Ca2CdO3 (Immm) was studied in PBEsol, where its heat of formation equals -2.40 eV atom⁻¹.
Within r²SCAN, CuCr2SnO6 (R3) is found to have a crystallographic density Dx of 6.078 g/cm3, a mean nearest-neighbor separation of 1.982 Å, an a-axis lattice constant of 5.129 Å, a lattice parameter c of 13.75 Å and a ⟨dNN⟩ (Cu site, 6-fold coordination) of 2.123 Å.
Within HSE06, Ti6PdPt (Pm-3) is found to have a volume of 15.8 Å^3/atom.
C16H4F6As2S2 (P-1) was studied in r²SCAN+D3(BJ), where its theoretical direct band gap equals 1.554 eV.
Ba3Co (Cmmm) was studied in HSE06, where its heat of formation equals 0.48 eV atom⁻¹.
Fe7Ni2 (P-3m1) was studied in r²SCAN, where its DOS within ~0.2 eV of EF equals 0.645 states/eV per atom, its spin polarization near the Fermi level equals -54.94 %, its Hill shear modulus equals 87.93 GPa, its VRH-averaged elastic modulus E equals 227.1 GPa, its elastic modulus C11 equals 327.1 GPa and its elastic modulus C12 equals 136.4 GPa.
YInCO (P63mc) was studied in r²SCAN, where its crystallographic density Dx equals 6.126 g/cm3, its mean nearest-neighbor separation equals 2.227 Å, its a-axis lattice constant equals 3.605 Å, its lattice parameter c equals 11.16 Å and its mean distance between the In site and its first-shell neighbors equals 2.165 Å.
Within PBEsol, PNO (Cc) is found to have a polycrystalline transverse sound velocity of 4.419 km/s and a Debye temperature derived from elastic moduli of 616.9 K.
Within HSE06, MoPbO2 (P3m1) (remark: doubtful: it includes the strain energy of another functional's geometry) is found to have a heat of formation of -0.97 eV atom⁻¹.
Within r²SCAN, HfWO5 (C2/m) (+0.5% uniaxial strain along [001]) is found to have a theoretical VBM–CBM gap of 2.27 eV.
Within PBEsol, TiCo6Ge6 (P6/mmm) (-0.75% uniaxial strain along [0001]) is found to have a DOS within ~0.4 eV of EF of 0.753 states/eV per atom, a strain energy per atom of 0.731 meV atom⁻¹ and an axial stress under uniaxial loading (tensile positive) of -2.707 GPa.
ordered Cs0.5Rb0.5LaO2 (P-6m2) (-2% uniaxial deformation along [1-100]) was studied in PBEsol, where its theoretical direct band gap equals 3.011 eV.
ordered Ta0.5Nb0.5ZrSe3Te (P3m1) was studied in HSE06, where its theoretical VBM–CBM gap equals 0.00 eV.
Within LAK, cadmium monoxide (CdO) (P3m1) is found to have an optical absorption threshold at 10 per micron of 1.931 eV, a R(589 nm) of 13.37 %, a n(589 nm) of 1.979, an extinction coefficient κ (λ = 589 nm) of 0.513, a n(193 nm) of 1.719 and an extinction coefficient κ (λ = 193 nm) of 0.578. In the lab, CdO (rock salt) shows a refractive index of 2.49.
BaSc2FeO6 (R-3) (+2.25% shear, axes [0001] and [1-100]) was studied in PBEsol, where its theoretical VBM–CBM gap equals 0.00 eV.
Within HSE06, CsAuS2O8 (P-1) (remark: doubtful: two programs disagree under PBEsol) is found to have a lattice parameter b of 5.348 Å.
Within HSE06, Co4Pd3Ni3 (P3m1) is found to have a theoretical VBM–CBM gap of 0.00 eV.
Within LDA, GeSn2Se2Te (Fmm2) (remark: doubtful: it includes the strain energy of another functional's geometry) is found to have a heat of formation of -0.35 eV atom⁻¹.
Within rev-vdW-DF2, CaSnZn2O4 (Imm2) is found to have a heat of formation of -1.66 eV atom⁻¹.
Within r²SCAN, Ru2NiCuAl2 (P4mm) is found to have an a-axis lattice constant of 2.959 Å, a lattice parameter c of 17.25 Å, a crystallographic density Dx of 8.322 g/cm3, a mean nearest-neighbor separation of 2.526 Å, a shortest Ni–X distance (X in the first shell) of 2.465 Å and a maximum distance from Ni to its first-shell neighbors of 2.959 Å.
Within EAM (force field), Fe2Pd3Ni3 (Pm) (+1.5% biaxial strain in the (001) plane) is found to have a volume of 13.0 Å^3/atom.
Within PBEsol, CuAu-ordered copper indium disulfide (P-4m2) (+1.6% (001) biaxial strain) is found to have a volume of 21.0 Å^3/atom. When unstrained CuInS2 (I-42d) is measured, the volume is 21.22 Å³/atom (diffraction).
dicalcium germanate (Ca2GeO4) (I4/mmm) (at a pressure of 16 GPa) was studied in rigid-ion Morse (force field), where its bulk elastic modulus equals 242 GPa.
Within PET-MAD-S 1.6 (machine-learned potential), RbCuF6 (R-3m) is found to have a bulk elastic modulus of 21 GPa.